DFT results

crystal  space group  system  method  remark  result  experiment
PdCo₃B₂  #42  -  DFT-LDA  -  density of electronic states g(E) within roughly 0.2 eV on either side of the Fermi level 1.198 states/eV per atom; spin polarization ratio near the Fermi energy -52.41 %; maximum local spin moment 0.772 Bohr magnetons  -
Ti₂YLaO₆  #123  3 GPa  DFT-LDA  -  density of electronic states g(E) within roughly 0.2 eV on either side of the Fermi level 0.357 states/eV per atom  -
FeS  #62  -  DFT (PBE)  -  density of electronic states g(E) within roughly 0.2 eV on either side of the Fermi level 0.709 states/eV per atom; energy relative to the P63/mmc phase -38.04 meV/atom  -
CaCu5-type Co₅La  -  (112̄0) in-plane biaxial strain of +1.6%, no out-of-plane cell relaxation  DFT (PBEsol)  -  density of electronic states g(E) within roughly 0.2 eV on either side of the Fermi level 1.598 states/eV per atom; spin polarization ratio near the Fermi energy -80.44 %; maximum local spin moment 1.479 Bohr magnetons; mean biaxial stress (tension positive) 4.838 GPa  unstrained Co5La (P6/mmm): ordered moment = 1.6 μB (for Co, 293 K, time-of-flight neutron powder diffraction)
AlGaNSb  #187  -  WC  -  density of electronic states g(E) within roughly 0.2 eV on either side of the Fermi level 0.509 states/eV per atom; average electron speed at the Fermi level 3.765 10⁵ m/s  -
Nb₂CAs MAX phase  -  (0001) biaxial strain, ε = +0.75%  r2SCAN meta-GGA  -  density of electronic states g(E) within roughly 0.2 eV on either side of the Fermi level 0.317 states/eV per atom; E_strained − E_unstrained 1.625 meV/atom; mean biaxial stress (tension positive) 2.607 GPa  -
L12 MgAg3  Pm-3m  +1.5% biaxial strain in the (001) plane, other dimensions held  optB88-vdW  -  density of electronic states g(E) within roughly 0.2 eV on either side of the Fermi level 0.287 states/eV per atom; average electron speed at the Fermi level 13.05 10⁵ m/s; E_strained − E_unstrained 4.566 meV/atom; mean biaxial stress (tension positive) 2.589 GPa  -
Ti₃C₂  #160  -  DFT (PBE)  -  density of electronic states g(E) within roughly 0.2 eV on either side of the Fermi level 0.461 states/eV per atom  -
Mo₃Ta₃N₄  #99  [110]–[001] shear strain: +2.25%  DFT (PBE)  doubtful  density of electronic states g(E) within roughly 0.2 eV on either side of the Fermi level 0.316 states/eV per atom  -
B2 AlRu  #221  6 GPa  r2SCAN meta-GGA  -  density of electronic states g(E) within roughly 0.2 eV on either side of the Fermi level 0.735 states/eV per atom; average electron speed at the Fermi level 5.942 10⁵ m/s; Tm 2918 K  AlRu (Pm-3m) at ambient pressure: melting point = 2050 °C
HfWO₄  #65  -  PW91  -  density of electronic states g(E) within roughly 0.2 eV on either side of the Fermi level 0.760 states/eV per atom  -
SrSnNbTiO6  F-43m  at 7.5 GPa  DFT (PBEsol)  -  density of electronic states g(E) within roughly 0.2 eV on either side of the Fermi level 0.251 states/eV per atom  -
W₇Ta  #10  -2.25% axial strain in the [001] direction  DFT (PBEsol)  -  density of electronic states g(E) within roughly 0.2 eV on either side of the Fermi level 0.399 states/eV per atom; E_strained − E_unstrained 11.11 meV/atom; σ (uniaxial, tension positive) -9.263 GPa  -
GaCuO₂  #160  6 GPa  WC  -  density of electronic states g(E) within roughly 0.2 eV on either side of the Fermi level 0.335 states/eV per atom; average electron speed at the Fermi level 1.931 10⁵ m/s  -
Ga₂BC₂  #139  -  DFT (PBEsol)  -  density of electronic states g(E) within roughly 0.2 eV on either side of the Fermi level 0.150 states/eV per atom  -
PtNi  #166  (0001) biaxial strain, ε = +2%  DFT (PBE)  -  density of electronic states g(E) within roughly 0.2 eV on either side of the Fermi level 1.497 states/eV per atom; average electron speed at the Fermi level 3.133 10⁵ m/s; spin polarization ratio near the Fermi energy -65.25 %; maximum local spin moment 0.789 Bohr magnetons; mean biaxial stress (tension positive) 7.285 GPa  unstrained Ni0.5Pt0.5 (alloy, Fm-3m): ordered moment = 0.28 μB (for Ni, magnetic diffuse neutron scattering)
Ag  #225  -  DFT (PBE)  doubtful  density of electronic states g(E) within roughly 0.2 eV on either side of the Fermi level 0.268 states/eV per atom  -
AlCu₆Si  #25  -  DFT (PBEsol)  -  density of electronic states g(E) within roughly 0.2 eV on either side of the Fermi level 0.264 states/eV per atom  -
Zr₂AsN₂  #139  2 GPa  r2SCAN meta-GGA  -  density of electronic states g(E) within roughly 0.2 eV on either side of the Fermi level 0.231 states/eV per atom  -
ScSb  #194  -  DFT (PBE)  doubtful  density of electronic states g(E) within roughly 0.2 eV on either side of the Fermi level 0.103 states/eV per atom  -
AlInTe₃  #194  -  DFT (PBE)  doubtful  density of electronic states g(E) within roughly 0.2 eV on either side of the Fermi level 0.134 states/eV per atom  -
rocksalt InN  #225  -  rVV10  -  density of electronic states g(E) within roughly 0.2 eV on either side of the Fermi level 0.042 states/eV per atom; total energy per atom referenced to the wurtzite (B4) structure 220.4 meV/atom  -
VTa₂C₂Si  #107  -  r2SCAN meta-GGA  -  density of electronic states g(E) within roughly 0.2 eV on either side of the Fermi level 0.330 states/eV per atom  -
AgIn₂Sr  #123  -  PBE+D4  -  density of electronic states g(E) within roughly 0.2 eV on either side of the Fermi level 0.363 states/eV per atom; average electron speed at the Fermi level 6.922 10⁵ m/s  -